Task: estimate the mBEEF result for Cs2NaFeCl6 double perovskite.
Answer: calculated band gap 1.62 eV
Experimentally, Cs2NaFeCl6 (Fm-3m) has an optical gap of 2.48 eV (at 90 K, by optical absorption, on a single crystal).

Task: estimate the DFT-HSE06 result for Sc3Al2AgSe8 (R3m, rhombohedral).
Answer: calculated band gap 1.14 eV

Q: What does GW (G0W0 from r2SCAN) give for PbCd3TeSSe2 (Cm)?
A: The calculated band gap is 2.19 eV.

Task: estimate the DFT-HSE06 result for LiBaInSb2 (I-4m2, tetragonal).
Answer: calculated band gap 0.49 eV

Q: What does DFT (LDA) give for TeS2 (R-3m, rhombohedral)?
A: The calculated band gap is 0.21 eV.

Q: What does DFT-r2SCAN give for MgZrTiO5 (Cmc21) (at 8 GPa)?
A: The calculated band gap is 3.83 eV.

Q: What does SG4 give for BaIn4Ge2Si (P4/mmm, tetragonal) (keeping the BaMg4Ge2Si lattice)?
A: The calculated band gap is 0.00 eV.

Q: What does rVV10 give for Al4O4I3Br (Cm, monoclinic)?
A: The calculated band gap is 1.41 eV.

Task: estimate the DFT (LDA) result for SrYCuSe3 (Cmcm) (on the lattice of BaYCuSe3).
Answer: calculated band gap 1.08 eV

Q: What does PBEsol+DMFT give for MgPtPd2 (P4/mmm, tetragonal)?
A: The calculated band gap is 0.00 eV.

Q: What does DFT-HSE06 give for Zn5S4Te (R3m)?
A: The calculated band gap is 1.18 eV.

Q: What does r2SCAN-L give for Rh2CuAl9 (P-3m1)?
A: The calculated band gap is 0.00 eV.

Q: What does DFT-HSE06 give for CaMgPd2Ga2 (P-3m1, trigonal)?
A: The calculated band gap is 0.00 eV.

Q: What does LDA+U give for Sn3ZnO4 (Amm2, orthorhombic)?
A: The calculated band gap is 0.69 eV.

Q: What does DFT-HSE06 give for KLaSSe (R3m, rhombohedral)?
A: The calculated band gap is 3.22 eV.

Q: What does RS-DDH give for Mg4SnSiO8 (P3m1, trigonal)?
A: The calculated band gap is 6.26 eV.

Q: What does HSE12s give for NbVN2 (Imm2, orthorhombic) (uniaxial [001] strain of +1.2%)?
A: The calculated band gap is 0.00 eV.

Q: What does GW (G0W0 from r2SCAN) give for CuHg2ScSe4 (I-4, tetragonal)?
A: The calculated band gap is 1.01 eV.

Q: What does AM05 give for normal spinel Zn2SnO4?
A: The calculated band gap is 0.48 eV.

Q: What does DFT-HSE06 give for orthorhombic WSnO4 (ε_biax = +1.5% in the (001) plane) (remark: doubtful: two programs disagree under PBEsol)?
A: The calculated band gap is 2.50 eV.
Measurements on unstrained WSnO4 (α, orthorhombic, Pnna) find a band gap of 1.7 eV.

Task: estimate the DD-RSH-CAM result for Li2AgAsS4 (I-42m).
Answer: calculated band gap 3.23 eV

Q: What does DFT-HSE06 give for Y3GaSe2 (C2/m, monoclinic)?
A: The calculated band gap is 0.00 eV.

Q: What does DFT-HSE06 give for Al2SiTe (I-42d) (+0.75% shear strain between [001] and [100])?
A: The calculated band gap is 1.59 eV.

Q: What does DFT-HSE06 give for Ti3In (I4/mmm, tetragonal)?
A: The calculated band gap is 0.00 eV.

Q: What does DFT-HSE06 give for LuIr (P63/mmc) (+2.4% uniaxial strain along [0001])?
A: The calculated band gap is 0.00 eV.

Task: estimate the r2SCAN+rVV10 result for CaSe (F-43m, cubic).
Answer: calculated band gap 3.59 eV
Measurements on CaSe (Fm-3m) find a band gap of 3.85 eV.

Q: What does DFT-HSE06 give for BaAgSn (C2, monoclinic)?
A: The calculated band gap is 0.00 eV.

Task: estimate the DFT-HSE06 result for LiScPtSn (F-43m, cubic) (ε_biax = +1% in the (001) plane).
Answer: calculated band gap 1.05 eV

Q: What does DFT-HSE06 give for CsCuAlF6 (C2)?
A: The calculated band gap is 4.61 eV.

Q: What does HSE06+D3 give for BFCl2 (Cmcm, orthorhombic) (under an applied pressure of 3 GPa)?
A: The calculated band gap is 6.54 eV.

Q: What does DFT-HSE06 give for Pb2CdSnTe4 (R3m, rhombohedral) (uniaxially strained by +2% along [0001], zero transverse strain)?
A: The calculated band gap is 0.62 eV.

Task: estimate the DD-r2SCANH result for CsK3H4 (I4/mmm, tetragonal).
Answer: calculated band gap 5.28 eV